Computed values

According to PET-OMAD-S (machine-learned potential), rhombohedral MgZnC₂N₄ in R3̄m (periodic 1/1 multilayer) has a volume of 10.7 Å³/atom.
According to DFT (PBEsol), rutile-type ZrO₂ has a volume of 12.7 Å³/atom. In the lab, ZrO2 (P21/c) shows a volume of 11.88 Å³/atom (diffraction).
According to DFT (PBEsol), galena (PbS) in Fm-3m has a theoretical band gap of 0.19 eV. In experiments on PbS (Fm-3m), the band gap is 0.4 eV (bulk).
According to OFR2, orthorhombic HfZrGa₂Sn₄ in Cmme (periodic 2/2 multilayer) has a theoretical band gap of 0.00 eV.
At the r2SCAN+rVV10 level, monoclinic SnSe in P2₁/m shows a mean distance from Se to its 5 nearest neighbours of 2.995 Å.
According to MACE-MPA-0 (machine-learned potential), tetragonal Zr₈FeNiCo₂ in P42₁2 (periodic 2/2 multilayer) has a bulk modulus of 119 GPa.
According to SOGGA, orthorhombic Co₂CuAl₃ in Cmmm (remark: doubtful: it includes the strain energy of another functional's geometry) has an energy of formation of -0.47 eV/atom.
According to r2SCAN meta-GGA, rhombohedral PdPtZn₂O₄ in R3̄m (periodic 2/2 multilayer) has an energy of formation of -0.93 eV/atom.
According to HSE06 hybrid DFT, CsSnClBr2 in Amm2 has a theoretical band gap of 0.64 eV. In the lab, CsSnClBr2 (alloy, Pm-3m) shows a band gap of 2.1 eV (diffuse reflectance).
At the DFT (PBEsol) level, WCo4Cu in F-43m shows a density of states within about 0.4 eV of the Fermi level of 1.253 states/eV per atom.
At the PET-OMAD-S+D3(BJ) (machine-learned potential) level, ZrTiSe2H2Br2 in R3m (2 + 2 superlattice) shows an energy of formation of -1.17 eV/atom.
According to r2SCAN meta-GGA, epsilon carbide (Fe₃C) (remark: doubtful) has a volume of 10.2 Å³/atom. Experimentally, Fe3C (Pnma) has a volume of 9.69 Å³/atom (240 K, diffraction).
At the PET-OMat-S (machine-learned potential) level, orthorhombic TiRhCu₂Ni₂ in Imm2 (periodic 1/1 multilayer) shows an energy of formation of -0.21 eV/atom.
At the r2SCAN meta-GGA level, tetragonal NiCuSn₄ in P4/mmm shows a density of 7.821 g/cm³, a mean distance to the nearest neighbour of 2.726 Å, a lattice constant a of 4.464 Å, a lattice constant c of 6.361 Å and a mean distance from Cu to its 8 nearest neighbours of 2.762 Å.
At the OFR2 level, orthorhombic Zr₂InAl in Cmmm shows an energy of formation of -0.42 eV/atom.
According to r2SCAN meta-GGA, MnCu4ZnAl2 in P4/mmm has a density of states within about 0.4 eV of the Fermi level of 0.322 states/eV per atom, a spin polarisation near the Fermi level of -21.03 % and a largest spin moment on one atom of 3.592 μB.
According to DFT-LDA, trigonal CuPdAu₂Ni₂Sn₄ in P3m1 (periodic 1/1 multilayer) has a theoretical band gap of 0.00 eV.
According to DFT (PBEsol), monoclinic CsRbC₂N₂ in Pm (periodic 1/1 multilayer) has a mean electron mass of 0.76 m_e.
According to PET-MAD-S 1.6 (machine-learned potential), monoclinic Ag₂AsPSe₂ in P2₁/m (periodic 1/1 multilayer) has a volume of 24.3 Å³/atom.
According to HSE06 hybrid DFT, hexagonal FrCdAs in P6̄m2 has an energy of formation of -0.42 eV/atom.
At the rSCAN level, trigonal ScAgCdP₂ in P3m1 shows a theoretical band gap of 0.64 eV.
At the optB88-vdW+U level, fluorite-type SnO₂ in Fm3̄m shows a density of states within about 0.4 eV of the Fermi level of 0.223 states/eV per atom.
At the MACE-MPA-0 (machine-learned potential) level, In4Bi in P-3m1 shows an energy of formation of 0.02 eV/atom.
At the DFT (PBEsol) level, PdSn in Pnma shows a volume of 19.0 Å³/atom. Experiment gives PdSn (Pnma) a volume of 18.74 Å³/atom (diffraction).
According to r2SCAN meta-GGA, orthorhombic MoWCr₂Ni₂ in Imm2 (periodic 1/1 multilayer) has a density of states within about 0.4 eV of the Fermi level of 1.078 states/eV per atom.
At the r2SCAN meta-GGA level, LaYMnRh2 in Pmmm (1 + 1 superlattice) shows a volume of 21.4 Å³/atom.
At the MN12-SX level, tetragonal YNbO₄ in I4₁/a shows a theoretical band gap of 5.79 eV. Measurements on YNbO4 (C2/c) find a band gap of 4.4 eV (transmittance).
According to DFT (PBEsol), rhombohedral MgCdSc₄O₂ in R3̄m (periodic 2/2 multilayer) has an energy of formation of -1.60 eV/atom.
According to r2SCAN+SOC, trigonal GdLuO₃ in P3m1 (periodic 1/1 multilayer) has a mean electron mass of 2.63 m_e.
According to PET-OMat-S (machine-learned potential), tetragonal Mn₂FeGa in P4/mmm (remark: doubtful: it relaxed to a cell whose proportions differ from the given one's by over 8%) has an elastic constant C44 of 139.0 GPa, a Poisson's ratio (Hill average) of 0.288, a longitudinal speed of sound in a polycrystal of 5.315 km/s, a transverse speed of sound in a polycrystal of 2.901 km/s and an elastic Debye temperature of 420.2 K.
At the r2SCAN meta-GGA level, tetragonal AgGa₃As₂Se₂ in P4̄m2 shows an energy of formation of -0.48 eV/atom.
According to HSE06 hybrid DFT, Sr2MgZnN in P4/mmm has a density of states within about 0.4 eV of the Fermi level of 0.579 states/eV per atom.